BiSbBr6 [R3] was studied in PET-OMAD-S+D3(BJ) (machine-learned potential), where its elastic stiffness c44 equals 8.20 GPa. Within Stillinger-Weber (force field), ordered CdS0.5Se0.5 [P-4m2, No. 115] is found to have an elastic stiffness c44 of 40.78 GPa, a Poisson's ratio (Hill) of 0.240, an aggregate compressional wave velocity VP of 4.447 km/s, a S-wave velocity of the polycrystalline material of 2.600 km/s and a Debye temperature from elastic wave velocities of 288.9 K. ordered YSc0.5In0.5N2 [R3m, No. 160] was studied in PET-MAD-S 1.6 (machine-learned potential), where its elastic stiffness c44 equals 90.63 GPa. Within MACE-MPA-0 (machine-learned potential), SnO2 [P3_121, No. 152] is found to have an elastic stiffness c44 of 5.05 GPa, a Poisson's ratio (Hill) of 0.176, an aggregate compressional wave velocity VP of 1.619 km/s, a S-wave velocity of the polycrystalline material of 1.016 km/s and a Debye temperature from elastic wave velocities of 124.0 K. When SnO2 (P42/mnm) is measured, the Poisson's ratio is 0.29 (single crystal, Voigt-Reuss-Hill average of ultrasonic elastic constants), the longitudinal speed of sound is 7.05 km/s and the Debye temperature is 570 K. When SnO2 (rutile, P42/mnm) is measured, the transverse speed of sound is 3.818 km/s (298 K, Hill average from single-crystal constants, ultrasonic pulse). Within PBEsol, CdMnSeTe [R3m, No. 160] (remark: not the ground state) is found to have an elastic stiffness c44 of 11.75 GPa and a largest atomic spin magnetic moment of 4.197 μ_B. Within PET-OMat-S (machine-learned potential), ordered Sc0.8In0.2N [R-3m, No. 166] is found to have an elastic stiffness c44 of 106.3 GPa. Within SevenNet-0 (machine-learned potential), Sc2BiAlO6 [R3, No. 146] is found to have an elastic stiffness c44 of 61.91 GPa, a Poisson's ratio (Hill) of 0.324, an aggregate compressional wave velocity VP of 6.362 km/s, a S-wave velocity of the polycrystalline material of 3.249 km/s and a Debye temperature from elastic wave velocities of 471.4 K. Within MACE-MPA-0+D3(BJ) (machine-learned potential), HgZn5S3Se3 [P3m1, No. 156] is found to have an elastic stiffness c44 of 21.14 GPa. ordered PbS0.8Se0.2 [R-3m, No. 166] was studied in PET-MAD-S 1.6 (machine-learned potential), where its elastic stiffness c44 equals 41.31 GPa, its Poisson's ratio (Hill) equals 0.292, its aggregate compressional wave velocity VP equals 3.444 km/s, its S-wave velocity of the polycrystalline material equals 1.867 km/s and its Debye temperature from elastic wave velocities equals 205.9 K. ScGaAlInO6 [R3, No. 146] was studied in SevenNet-0 (machine-learned potential), where its elastic stiffness c44 equals 45.26 GPa, its highest Gamma-point phonon wavenumber of the calculated cell equals 614.0 cm^-1, its excess enthalpy over a mechanical mixture of R3 ScGaAl2O6 and R3 ScGaIn2O6 equals 2.148 meV per atom, its Poisson's ratio (Hill) equals 0.293, its aggregate compressional wave velocity VP equals 6.616 km/s and its S-wave velocity of the polycrystalline material equals 3.581 km/s. GaAl2P3 [P3m1, No. 156] was studied in PET-OMat-S+D3(BJ) (machine-learned potential), where its elastic stiffness c44 equals 42.88 GPa. HfZr3CN3 [I4mm, No. 107] was studied in PET-OMAD-S (machine-learned potential), where its elastic stiffness c44 equals 115.9 GPa and its Poisson's ratio (Hill) equals 0.242.